r2SCAN meta-GGA run on rhombohedral GaYH6 (space group R-3m, No. 166), +2% isotropic strain within the (0001) plane finished: near-Fermi-level density of states (DOS, window half-width ≈ 0.2 eV) = 0.064 states/eV per atom, strain energy = 3.599 meV per atom, mean biaxial stress (tension positive) = 3.265 GPa
r2SCAN meta-GGA run on 2H-ZnS, under +6.75% shear between [0001] and [11-20] finished: average distance from each atom to its closest neighbor = 2.326 Å, minimum distance from S to its nearest neighbors = 2.326 Å, longest S bond length in the first coordination shell = 2.347 Å
r2SCAN meta-GGA run on orthorhombic VP (space group Cmcm, No. 63) finished: formation energy = -0.67 eV atom⁻¹ [lab value: VP (P63/mmc): formation enthalpy -1.322 eV/atom (298 K)]
r2SCAN-L run on trigonal Mg5CaAs4 (space group P-3m1, No. 164), -4.5% isotropic strain within the (10-10) plane finished: volume = 20.7 Å3/atom
r2SCAN meta-GGA run on Ta2NbC3 (space group Amm2) finished: near-Fermi-level density of states (DOS, window half-width ≈ 0.4 eV) = 0.714 states/eV per atom, frequency of the highest optical mode at Γ in the computed cell = 554.4 cm-1
r2SCANh run on orthorhombic Hg3PbS2Te2 (space group Amm2, No. 38) finished: calculated energy band gap = 1.01 eV
r2SCAN+rVV10 run on MnInNO (space group Pmc21), on the lattice of MgInNO finished: net spin moment = 1.23 μB per atom
DFT-LDA run on tetragonal LiCsSe (space group P4/nmm, No. 129) (remark: without LO-TO splitting) finished: ω_max(Γ) = 358 cm-1
HSE06 hybrid DFT run on trigonal AuGeBi (space group P3m1, No. 156) finished: formation energy = 0.14 eV atom⁻¹
HSE06+D3 run on triclinic Se5S3 (space group P1, No. 1) finished: lowest ω_opt(Γ) (< 0 if imaginary) = 24.20 cm-1
WC run on tetragonal Al2RhNb (space group P4/mmm, No. 123) (remark: doubtful) finished: ⟨v_F⟩ = 4.732 10⁵ m/s
optB88-vdW run on orthorhombic Ag5Ti3 (space group Amm2, No. 38) finished: near-Fermi-level density of states (DOS, window half-width ≈ 0.4 eV) = 0.974 states/eV per atom, spin polarisation near the Fermi level = 4.80 %, largest single-site spin moment (m_max) = 1.096 μ_B
r2SCAN meta-GGA run on tetragonal ZnMnSi (space group I4/mmm, No. 139) finished: mass per unit volume = 6.177 g/cc, average distance from each atom to its closest neighbor = 2.409 Å, lattice parameter along the a axis = 2.929 Å, lattice constant c = 18.60 Å, average nearest-neighbor distance at the 10-coordinate Zn site = 2.737 Å
DFT-LDA run on Mg2NiAu (space group Fm-3m) finished: near-Fermi-level density of states (DOS, window half-width ≈ 0.2 eV) = 0.400 states/eV per atom, ⟨v_F⟩ = 8.492 10⁵ m/s
r2SCAN+D3(BJ) run on monoclinic MoSTe (space group Cm, No. 8), under uniaxial strain of +1.5% in the [010] direction finished: strain energy = 2.311 meV per atom, uniaxial stress (+ tensile, − compressive) = 2.204 GPa
vdW-DF2 run on rhombohedral TaBS (space group R-3m, No. 166) finished: near-Fermi-level density of states (DOS, window half-width ≈ 0.2 eV) = 0.169 states/eV per atom
r2SCAN meta-GGA run on CdZnSSe (space group P3m1) finished: calculated lowest direct bandgap = 1.663 eV [lab value: Cd0.5Zn0.5S0.5Se0.5 (wurtzite, P63mc): band gap 2.43 eV (film, 300 K, optical transmission)]
SevenNet-0 (machine-learned potential) run on tetragonal CuCdOS (space group P4/nmm, No. 129), +1.5% biaxial strain in (100), no Poisson relaxation (remark: without LO-TO splitting) finished: ω_max(Γ) = 511 cm-1
r2SCAN meta-GGA run on monoclinic Pd2Rb3CsTe4 (space group C2, No. 5) finished: volume = 36.5 Å3/atom
ωB97X run on trigonal Zn2HgMgSe4 (space group P3m1, No. 156) finished: calculated lowest direct bandgap = 5.545 eV
PBEsol+D3 run on tetragonal Ga2SiTe (space group I-42d, No. 122), under uniaxial strain of +1% in the [001] direction finished: strain energy = 0.486 meV per atom, uniaxial stress (+ tensile, − compressive) = 0.635 GPa
GGA-PBEsol run on In4PAs2Sb (space group P-4m2) finished: bulk elastic modulus = 54 GPa
GGA-PBEsol run on orthorhombic Ti2BN (space group Cmcm, No. 63), under +2.25% shear between [100] and [010] finished: near-Fermi-level density of states (DOS, window half-width ≈ 0.2 eV) = 0.352 states/eV per atom, strain energy = 2.143 meV per atom, shear stress component = 3.199 GPa
DFT-LDA run on orthorhombic PbSrSb2O4Cl2 (space group Amm2, No. 38) finished: formation energy = -2.01 eV atom⁻¹
PET-MAD-S 1.6+D3(BJ) (machine-learned potential) run on chalcopyrite CuBS2, under uniaxial strain of +1.5% in the [001] direction finished: average κ_L at 300 K = 11.69 W/(m·K), lattice contribution to the thermal conductivity normal to the c axis at 300 K = 10.99 W/(m·K), c-axis component of the lattice thermal conductivity tensor at 300 K = 13.08 W/(m·K), average lattice thermal conductivity of the isotopically pure crystal at 300 K = 11.86 W/(m·K)
GGA-PBEsol run on orthorhombic ZrAl2O5 (space group Cmcm, No. 63) finished: frequency of the highest optical mode at Γ in the computed cell = 837.4 cm-1
HSE06 hybrid DFT run on orthorhombic PdRuO4 (space group Cmmm, No. 65) (remark: doubtful: the run may have ended in a false, metastable or unconverged electronic or spin state) finished: near-Fermi-level density of states (DOS, window half-width ≈ 0.4 eV) = 0.217 states/eV per atom
HISS run on trigonal Ge3Si2C (space group P3m1, No. 156), +1% isotropic strain within the (10-10) plane finished: volume = 18.1 Å3/atom
PBEsol+D3(BJ) run on tetragonal AlAgBa (space group P4/nmm, No. 129) finished: near-Fermi-level density of states (DOS, window half-width ≈ 0.2 eV) = 0.938 states/eV per atom
r2SCAN+D3(BJ)-ATM run on KNaPH (space group P3m1) finished: average electron effective mass = 0.32 m_0
PET-MAD-S 1.6 (machine-learned potential) run on rhombohedral In2GaNaI6 (space group R-3, No. 148) (remark: without LO-TO splitting) finished: ω_max(Γ) = 145 cm-1
r2SCAN+rVV10 run on orthorhombic PtY2Si (space group Amm2, No. 38) finished: formation energy = -1.14 eV atom⁻¹